At the HSE06@PBE level, rock-salt strontium monosulfide shows a calculated smallest valence-to-conduction band gap at the same k-point of 3.997 eV. In experiments on it, the smallest direct gap is 4.83 eV (NaCl type, single crystal, 2 K, direct gap at X point). At the GW (G0W0 from PBEsol) level, antifluorite dirubidium selenide (under 2 GPa) shows a calculated smallest valence-to-conduction band gap at the same k-point of 4.057 eV. At the WC level, beta-dimagnesium silicide (remark: doubtful: the gap is so narrow that the bands may be crossed or inverted) shows a calculated smallest valence-to-conduction band gap at the same k-point of 1.874 eV. Experimentally, it has a smallest direct gap of 2.17 eV. According to SCAN, NaPCO in R3m has a calculated smallest valence-to-conduction band gap at the same k-point of 3.388 eV. According to PBE+D3(BJ), zinc-blende ZnS in F-43m (-2.4% uniaxial strain along [111]) has a calculated smallest valence-to-conduction band gap at the same k-point of 2.294 eV. As measured, unstrained ZnS (zincblende, F-43m) has a band gap of 3.8 eV (direct). At the DFT-HSE06 level, half-Heusler LiAlSi shows a calculated smallest valence-to-conduction band gap at the same k-point of 2.342 eV. According to GW (G0W0 from PBEsol), zinc-blende beryllium telluride has a calculated smallest valence-to-conduction band gap at the same k-point of 4.603 eV. Experiment gives it a smallest direct gap of 4.2 eV. According to GW (G0W0 from PBE), wurtzite zinc monoxide has a calculated smallest valence-to-conduction band gap at the same k-point of 1.897 eV. In the lab, ZnO (P63mc) shows a band gap of 3.44 eV (wurtzite, single crystal, 10 K, photoluminescence). At the HSE06@PBE level, Ga2AlSb3 in P3m1 shows a calculated smallest valence-to-conduction band gap at the same k-point of 0.900 eV. According to DFT-PBEsol, tetragonal CdZnTe2 in P-4m2, #115 has a calculated smallest valence-to-conduction band gap at the same k-point of 0.834 eV. According to DFT-PBEsol, tetragonal Zn2STe in P-4m2, #115 ((001) plane strained biaxially by +1.5%) has a calculated smallest valence-to-conduction band gap at the same k-point of 0.906 eV. At the DFT-PBEsol level, rock-salt BaSe in Fm-3m (-2% uniaxial strain along [111]) shows a calculated smallest valence-to-conduction band gap at the same k-point of 1.950 eV. Measurements on unstrained BaSe (NaCl type, Fm-3m) find a smallest direct gap of 3.66 eV (single crystal, 2 K, direct gap at X point).